First-principles data

## AlZr4S8 in F-43m
r²SCAN+rVV10 results
net magnetic moment: 0.00 μB per atom

## Li2CrO3 in Cmc2_1
r²SCAN+U results
density: 2.98 g/cm³
energy above competing phases: 78 meV/atom

## boron phosphide in R3m, temperature: 300
r²SCAN results
lattice thermal conductivity in its best direction at 300 K by the Boltzmann equation in r2SCAN: 411.75 W/(m K)
mean lattice thermal conductivity with one isotope of each element at 300 K by the Boltzmann equation in r2SCAN: 411.61 W/(m K)
share of the heat-carrying phonons' scattering that is by four-phonon collisions at 300 K by the Boltzmann equation in r2SCAN: 1.8 %
free path beyond which half of the heat is carried at 300 K by the Boltzmann equation in r2SCAN: 666.2 nm
lattice thermal conductivity along a at 300 K by the Boltzmann equation in r2SCAN: 411.75 W/(m K)
lattice thermal conductivity along b at 300 K by the Boltzmann equation in r2SCAN: 411.75 W/(m K)
measured: BP (F-43m): thermal conductivity 350 W/(m K) (300 K)

## Zn3ZrTi2N6 in Pna2_1
r²SCANh results
formation energy: -1.09 eV per atom